{"formula": "α-TeO2", "sg": "P41212", "xc": "HSE", "calculated band-gap energy [eV]": 4.18, "lab value": "band gap = 3.58 eV (powder, 295 K, diffuse reflectance)"}
{"formula": "chalcopyrite cadmium germanium arsenide", "sg": "I-42d", "case": "(110) face", "xc": "r²SCAN", "r2SCAN energy change on adsorption of CO2 without dissociation [eV]": -0.19}
{"formula": "SbAsS3", "sg": "Pnma", "case": "nickel substituting for antimony", "xc": "r2SCAN+rVV10, against HSE06's band edges", "donor depth below E_c [eV]": 1.21, "acceptor level position above E_v [eV]": 0.69, "deepest defect transition level, from the nearer of the VBM and CBM [eV]": 0.86}
{"formula": "NaMn6(P3O10)(P2O7)2", "sg": "P2_1/m", "xc": "r2SCAN+U", "remark": "the magnetic order is undecided", "site magnetic moment (max.) [μB]": 4.27, "saturation magnetisation μ_0M_s [T]": 0.00, "energy gain of the FM state over the most stable alternative spin configuration [meV per magnetic atom]": -1}
{"formula": "ordered ZnTe0.2S0.8", "sg": "I-4m2", "xc": "HSE", "calculated band-gap energy [eV]": 2.07}
{"formula": "lead zinc titanium oxide PbZn16Ti7O32", "sg": "C2", "xc": "r2SCANh", "formation enthalpy [eV atom⁻¹]": -2.26}
{"formula": "ZrNiAl-type LaPtSn", "xc": "r2SCAN+rVV10", "magnetic moment [μB per atom]": 0.00}
{"formula": "Sr4Ca3Co4Sn(PO4)8", "sg": "P1", "case": "element: Co", "xc": "PBEsol+U+V (U and V by linear response)", "maximum local magnetic moment (PBEsol+U+V) [μB]": 2.60}